Computed values

crystal & space group & functional & result & lab value \\
\hline
Co4SiY & #187 & r²SCAN & bare intraband plasma frequency ħω_p 4.18 eV; lowest of the three principal unscreened plasma energies 3.65 eV; lowest plasmon frequency 16.58 eV; plasmonic quality factor −ε_1/ε_2 at 633 nm 0.43; total solar absorptance of an opaque surface 37 %; light transmittance τ_v of a 10 nm layer 24 % & - \\
CoRuSe2 & P-4m2 & r²SCAN+rVV10 & bare intraband plasma frequency ħω_p 3.35 eV; lowest of the three principal unscreened plasma energies 1.23 eV; lowest plasmon frequency 21.26 eV; total solar absorptance of an opaque surface 54 %; light transmittance τ_v of a 10 nm layer 27 %; hyperbolic bandwidth 0.63 eV & - \\
ZrTiSnC & P63mc & r²SCAN & bare intraband plasma frequency ħω_p 4.68 eV; lowest of the three principal unscreened plasma energies 3.35 eV; lowest plasmon frequency 16.11 eV; total solar absorptance of an opaque surface 47 %; light transmittance τ_v of a 10 nm layer 26 %; hyperbolic bandwidth 0.00 eV & - \\
C4Nb6Ni & #63 & r²SCAN & bare intraband plasma frequency ħω_p 2.53 eV; lowest of the three principal unscreened plasma energies 2.03 eV; lowest plasmon frequency 21.87 eV; total solar absorptance of an opaque surface 43 %; light transmittance τ_v of a 10 nm layer 23 %; hyperbolic bandwidth 0.00 eV & - \\
GaHfS & #129 & r²SCAN & bare intraband plasma frequency ħω_p 4.89 eV; lowest of the three principal unscreened plasma energies 1.38 eV; lowest plasmon frequency 19.65 eV; total solar absorptance of an opaque surface 50 %; light transmittance τ_v of a 10 nm layer 37 %; hyperbolic bandwidth 0.39 eV & - \\
Cu2PdSe4 & #74 & r²SCAN & bare intraband plasma frequency ħω_p 3.03 eV; lowest of the three principal unscreened plasma energies 2.62 eV; lowest plasmon frequency 18.76 eV; plasmonic quality factor −ε_1/ε_2 at 633 nm 0.28; total solar absorptance of an opaque surface 42 %; light transmittance τ_v of a 10 nm layer 30 % & - \\
Mg2Ni3Sc3 & #193 & r²SCAN & bare intraband plasma frequency ħω_p 2.94 eV; lowest of the three principal unscreened plasma energies 2.78 eV; lowest plasmon frequency 12.63 eV; plasmonic quality factor −ε_1/ε_2 at 633 nm 0.40; total solar absorptance of an opaque surface 37 %; light transmittance τ_v of a 10 nm layer 28 % & - \\
La3Co2In3 & C2/m & r²SCAN & bare intraband plasma frequency ħω_p 2.65 eV; lowest of the three principal unscreened plasma energies 2.07 eV; lowest plasmon frequency 12.44 eV; total solar absorptance of an opaque surface 45 %; light transmittance τ_v of a 10 nm layer 23 %; hyperbolic bandwidth 0.00 eV & - \\
LaPtSn3 & #11 & r²SCAN & bare intraband plasma frequency ħω_p 3.69 eV; lowest of the three principal unscreened plasma energies 2.59 eV; lowest plasmon frequency 12.73 eV; plasmonic quality factor −ε_1/ε_2 at 633 nm 0.01; total solar absorptance of an opaque surface 40 %; light transmittance τ_v of a 10 nm layer 16 % & - \\
Au5InZn2 & #65 & r²SCAN & bare intraband plasma frequency ħω_p 6.85 eV; lowest of the three principal unscreened plasma energies 6.51 eV; plasmonic quality factor −ε_1/ε_2 at 633 nm 1.0; total solar absorptance of an opaque surface 23 %; light transmittance τ_v of a 10 nm layer 24 %; hyperbolic bandwidth 0.00 eV & - \\
RuPt & P4/nmm & r²SCAN & bare intraband plasma frequency ħω_p 7.59 eV; lowest of the three principal unscreened plasma energies 5.80 eV; plasmonic quality factor −ε_1/ε_2 at 633 nm 0.98; total solar absorptance of an opaque surface 20 %; light transmittance τ_v of a 10 nm layer 10 %; hyperbolic bandwidth 0.00 eV & - \\
CoFe3W2 & #194 & r²SCAN & bare intraband plasma frequency ħω_p 2.59 eV; lowest of the three principal unscreened plasma energies 2.44 eV; lowest plasmon frequency 9.47 eV; total solar absorptance of an opaque surface 39 %; light transmittance τ_v of a 10 nm layer 14 %; hyperbolic bandwidth 0.00 eV & - \\
Sr5CaAg2 & Immm & r²SCAN & bare intraband plasma frequency ħω_p 2.77 eV; lowest of the three principal unscreened plasma energies 2.59 eV; lowest plasmon frequency 4.66 eV; transparency window width above the plasmon energy 0.00 eV; plasmonic quality factor −ε_1/ε_2 at 633 nm 1.2; total solar absorptance of an opaque surface 31 % & - \\
NiYZn2 & #63 & r²SCAN & bare intraband plasma frequency ħω_p 4.40 eV; lowest of the three principal unscreened plasma energies 3.43 eV; lowest plasmon frequency 13.70 eV; total solar absorptance of an opaque surface 38 %; light transmittance τ_v of a 10 nm layer 22 %; hyperbolic bandwidth 0.00 eV & - \\
bcc Pb & - & r²SCAN & bare intraband plasma frequency ħω_p 9.81 eV; lowest plasmon frequency 12.19 eV; plasmonic quality factor −ε_1/ε_2 at 633 nm 1.1; total solar absorptance of an opaque surface 19 %; light transmittance τ_v of a 10 nm layer 22 %; average interband contribution to Im(ε) in the 800–2500 nm range 16 & Pb (Fm-3m): plasma energy = 7.36 eV (from a Drude fit to permittivity) \\
Al4Ga4La3 & #71 & r²SCAN & bare intraband plasma frequency ħω_p 2.90 eV; lowest of the three principal unscreened plasma energies 2.58 eV; lowest plasmon frequency 13.28 eV; total solar absorptance of an opaque surface 43 %; light transmittance τ_v of a 10 nm layer 19 %; hyperbolic bandwidth 0.00 eV & - \\